DFT results

Cr5B4 [P42/mmc]; PBEsol; ΔH_f -0.49 eV atom⁻¹
Ca7In2O10 [P-1]; r2SCAN; volume per atom 13.9 Å³ per atom
Cu16Mg7PtSi8Se24S8 [Cm, monoclinic]; r²SCANh; ΔH_f -0.69 eV atom⁻¹
WTeO6 (100) [Pn-3, cubic]; r²SCAN+U+rVV10; ionization potential (semilocal DFT) 8.61 eV; semilocal EA 6.05 eV
nickel copper gallium silicide (Ni6Cu3Ga2Si) [I4/mmm, tetragonal]; r2SCAN; net magnetic moment μ 0.00 μB per atom
Ag3(SO4)4 [I-42d, tetragonal]; HSE06; calculated VBM–CBM gap 1.09 eV
sodium technetium oxide (NaTcO3) [P2_1/m, monoclinic], (11-1) facet; r2SCAN; surface energy σ 0.74 J/m2
pyrochlore Cd2Ta2O7; r2SCAN; volume per atom 12.8 Å³ per atom; vs measured: volume 12.71 Å³/atom (diffraction)
HfSn3O8 [Cmmm]; r2SCAN; shear modulus of elasticity 100 GPa; elastic modulus (E) 259 GPa
Ta-W-Mo compound TaW2Mo2 [R-3m, rhombohedral], (12-35) facet; r2SCAN; surface energy σ 3.45 J/m2
KCoMnTe2 [Cc]; r2SCAN (remark: the magnetic order is undecided); net magnetic moment μ 0.00 μB per atom
cerium aluminum nitride (CeAl2N3) [Cmc2_1, orthorhombic]; r2SCAN; bulk modulus 163 GPa
Ta2CSe [P4/nmm, tetragonal]; r2SCAN; D_calc 11.78 g/cc; formation energy ΔE_cp relative to the most competing phases 169 meV atom⁻¹; cohesive energy (E_coh) 7.17 eV atom⁻¹; Fermi-level density of states 0.42 per eV per atom
tantalum niobium nitride (TaNb3N5) [Cm, monoclinic], (010) facet; RPBE; RPBE ΔE_ads(*H) 0.10 eV
ordered Hf0.2Ti0.8N [P6_3/mmc, hexagonal], interstitial H atom; r2SCAN; binding energy E_b of one inserted H atom -0.58 eV; effective volume of one added hydrogen atom 2.9 Å^3; total magnetic moment of the cell with one extra H atom relative to the pristine cell 0.00 μB
NaLiCu2Si4O12 [C2/m]; r²SCAN+U; net magnetic moment μ 0.00 μB per atom
LiTlSe2 [I-42d]; r2SCAN; shear modulus of elasticity 13 GPa; elastic modulus (E) 34 GPa
Zr-Ta-Al compound Zr2Ta4Al7 [R-3m, rhombohedral]; r2SCAN; volume per atom 16.9 Å³ per atom
NaBa2PI2 (01-12) [P-3m1, trigonal]; band alignment in G0W0 (on r²SCAN's bands); IP (G0W0) 4.46 eV; EA (G0W0, most stable surface) 1.76 eV
LiSrGaAl2N4 [P-1, triclinic]; r2SCAN; shear modulus of elasticity 89 GPa; elastic modulus (E) 218 GPa
MnGe2O6 [Pbcn, orthorhombic]; HSE06; bulk modulus calculated with the HSE06 hybrid functional 258 GPa; modulus of rigidity from HSE06 154 GPa; HSE06 Young's modulus 384 GPa
Cs6SbTe5O11F7 [P1, triclinic]; r²SCAN+rVV10; single-particle level of the hole polaron measured from the VBM 3.33 eV; E_ST (hole) 1.46 eV
Ta-W-Pt compound TaW8Pt [P4/nmm, tetragonal]; r2SCAN; volume per atom 16.1 Å³ per atom
lanthanum aluminum oxide (La2AlO4) [I4/mmm, tetragonal]; r2SCAN; ΔH_f -3.39 eV atom⁻¹